An isolated sheet of CdCl2-type CoCl₂ (space group No. 166) (2 layers) was studied in LDA+U, where its electron affinity equals 5.36 eV. ordered Cd₀.₂Hg₀.₈Se(100) surface (space group No. 119) (4.4 Å film) was studied in AM05, where its E_vac − E_VBM equals 5.54 eV. LuScSbBi(112̄0) surface (space group No. 160) (8.6 Å film) was studied in WC, where its work function φ equals 3.89 eV. The (100) surface of Ga2AlP3 (space group I-4m2) (5.8 Å film) was studied in DFT-PBEsol, where its calculated minimum direct energy gap equals 0.630 eV. 2H-ZnS(101̄0) surface (13.1 Å film) was studied in DFT-r2SCAN, where its surface energy per unit area equals 0.50 J/m^2. ordered Sn₀.₅Ge₀.₅S(010) surface (space group No. 8) (5.8 Å film) was studied in HSE06@PBE, where its calculated minimum direct energy gap equals 0.802 eV. Within DFT-PBEsol, Zn substituting for Ga (site 3 of 3) in Ga3Al4P7 (space group R3m) (1 in 9) is found to have a substitution energy of 1.07 eV. An isolated sheet of LuOBiS₂ (space group No. 129) (2 layers) was studied in PBE+D3(BJ), where its E_vac − E_VBM equals 4.89 eV. Within DFT-PBE, Ni₂Cu₅ (space group No. 166) is found to have an a of 2.535 angstrom, a c-axis length of 43.67 angstrom, a theoretical density of 8.915 g cm⁻³, a mean NN distance of 2.526 angstrom and a minimum interatomic distance of 2.522 angstrom. Lu substituting for La in LaBC (space group I4mm) (1 in 8) was studied in DFT-PBEsol, where its DOS within ~0.4 eV of EF equals 0.341 states/eV per atom. ordered CuIn₀.₅Al₀.₅O₂(112̄0) surface (space group No. 164) (7.8 Å film) was studied in PBE+U+D3(BJ), where its calculated minimum direct energy gap equals 0.532 eV. Within DFT-PBEsol, ZrMoIr₂Si₂(100) surface (space group No. 31) (7.6 Å film) is found to have a DOS within ~0.2 eV of EF of 0.733 states/eV per atom. Within PET-OMat-S (machine-learned potential), rocksalt VC (space group No. 225) is found to have a cell volume per atom of 9.0 Å3/atom. In the lab, VC (Fm-3m) shows a volume of 9.14 Å³/atom (diffraction). Al₅InSb₆ (space group No. 157) was studied in DFT-r2SCAN (remark: doubtful: it includes the strain energy of another functional's geometry), where its enthalpy of formation equals -0.24 eV/atom. A Zn dopant on an In site (next to 1 As and 3 Sb) in In₂AlAsSb₂ (space group No. 156) (1 in 8) was studied in PET-OMat-S (machine-learned potential), where its substitution energy equals 0.20 eV. Ti₄N₄SO (space group No. 8) was studied in MACE-MPA-0 (machine-learned potential), where its polycrystalline shear modulus in the Voigt-Reuss-Hill approximation equals 21.84 GPa, its Hill-averaged Young's modulus equals 57.61 GPa and its highest zone-center phonon frequency of the computed cell equals 716.8 cm^-1.